Computed values

1. Y3In2N5(11-20) (space group R-3m, no. 166), 6.9 Å film: PBE mean NN distance 2.219 Å, slab thickness between the outermost nuclei 5.157 Å, shortest nearest-neighbor distance 2.180 Å
2. L10 MnGa(110) (space group P4/mmm, no. 123), 5.7 Å film: PBE DOS near EF (about ±0.2 eV) 0.830 states/eV per atom, spin polarization near the Fermi level 0.71 %, highest spin moment of any atom 3.126 Bohr magnetons
3. RuCu2(001) (space group I4/mmm, no. 139), 17.5 Å film: PBE E_surf 1.62 J/m²
4. Hf3SnGe2Si2O16 (space group C2, no. 5): SevenNet-l3i5 (machine-learned potential) polycrystalline transverse sound velocity 3.169 km/s, Debye temperature derived from elastic moduli 487.1 K
5. Hf2GeSiTe2 (space group P-4m2): PBEsol a-axis lattice constant 3.705 Å, lattice constant c 9.149 Å
6. Fe (space group I4/mmm), Cu substituting for Fe, 1 in 32: MACE-MPA-0 (machine-learned potential) (remark: doubtful) substitutional energy 0.45 eV
7. sodium chloride: MACE-MPA-0 (machine-learned potential) average volume per atom 23.3 Å^3/atom [measured: volume 22.42 Å³/atom (295 K, diffraction)]
8. ordered Si0.5Ge0.5(100) (space group Pmma, no. 51), 9.9 Å film, hydrogen-capped: vdW-DF-cx calculated band-gap energy 1.14 eV [measured: Si0.5Ge0.5 (alloy, amorphous): optical gap 1.45 eV (film, hydrogenated a-Si,Ge:H, about 50 at.% Ge, glow discharge, Tauc plot)]
9. B27 titanium monosilicide(010), 11.0 Å film: PBE work function 3.93 eV
10. Ag2ZnSiS4 (space group Pc, no. 7): MACE-MPA-0+D3(BJ) (machine-learned potential) average volume per atom 20.5 Å^3/atom
11. Ca2Ti2MnO8 (space group C2/m, no. 12): PET-OMat-S+D3(BJ) (machine-learned potential) polycrystalline transverse sound velocity 3.737 km/s, Debye temperature derived from elastic moduli 542.5 K
12. LaCu2InO4(010) (space group C2/m, no. 12), 9.1 Å film: r2SCAN ionization potential 4.00 eV
13. wolframite-type manganese molybdate: PBE (remark: not the ground state) calculated E_LUMO − E_HOMO 0.034 eV
14. TiSnSe4(110) (space group Imma, no. 74), 10.4 Å film: PBEsol mean NN distance 2.511 Å, slab thickness between the outermost nuclei 8.656 Å, shortest nearest-neighbor distance 2.400 Å
15. ordered Sc0.6Al0.4N (space group C2/m, no. 12): PBE directionally averaged hole effective mass (harmonic mean) 0.428 m_0
16. Ga2TeSe, sheet: revPBE (remark: doubtful) electron affinity χ 3.64 eV
17. AlIn3P2AsSb (space group Pm, no. 6): revTPSS enthalpy of formation -0.14 eV per atom
18. BaPtSi3(100) (space group I4mm, no. 107), 8.8 Å film: LDA (remark: doubtful) DOS near EF (about ±0.2 eV) 0.388 states/eV per atom
19. LiNiAl2(110) (space group Fm-3m, no. 225), 4.2 Å film: PBEsol (remark: doubtful: it includes the strain energy of another functional's geometry) E_surf 1.25 J/m²
20. K2Pb2PSb (space group P3m1): MACE-MPA-0 (machine-learned potential) average volume per atom 36.2 Å^3/atom
21. iron platinum(11-20) (space group R-3m, no. 166), 5.4 Å film: PBEsol E_surf 2.26 J/m²
22. PbSnSSe(11-20) (space group R3m, no. 160), 6.4 Å film: r2SCAN (remark: doubtful: it includes the strain energy of another functional's geometry) E_surf 0.41 J/m²
23. marcasite iron ditelluride(001) (space group Pnnm, no. 58), 9.6 Å film: PBEsol (remark: doubtful) E_surf 1.22 J/m²
24. Sc2PtLi(110) (space group Fm-3m, no. 225), 4.7 Å film: PBE DOS near EF (about ±0.2 eV) 1.341 states/eV per atom
25. VW2NbS8 (space group Pmm2, no. 25): PBE+D3(BJ) (remark: doubtful) spin polarization near the Fermi level -4.57 %, highest spin moment of any atom 0.230 Bohr magnetons
26. double perovskite BYNO(110), 11.9 Å film: MACE-MPA-0 (machine-learned potential) E_surf 1.21 J/m²
27. Ga2AlAs3 (space group I-4m2, no. 119), zinc incorporated on the gallium sublattice, 1 in 10: PBE calculated widest gap in the density of states around EF 0.673 eV, calculated E_LUMO − E_HOMO 0.000 eV
28. InGa5As6 (space group Pmm2, no. 25), iron incorporated on the gallium sublattice (site 1 of 3), 1 in 10: PBEsol (remark: doubtful: the moment doesn't fit the electron count, so bands are partly filled on this k-mesh) M_tot per cell 3.718 Bohr magnetons, highest spin moment of any atom 2.822 Bohr magnetons
29. MoCoNiSi6 (space group I4mm): PBE average volume per atom 14.0 Å^3/atom
30. CdPO3, two-dimensional (2D) nanosheet: PBEsol ionization potential 7.63 eV
31. HfSnSi2O8 (space group Cmm2, no. 35): PBE average volume per atom 10.2 Å^3/atom
32. ytterbium dihydride(110) (space group Pnma, no. 62), 5.9 Å film: PBEsol (remark: 4f levels left out) calculated smallest valence-to-conduction band gap at the same k-point 2.646 eV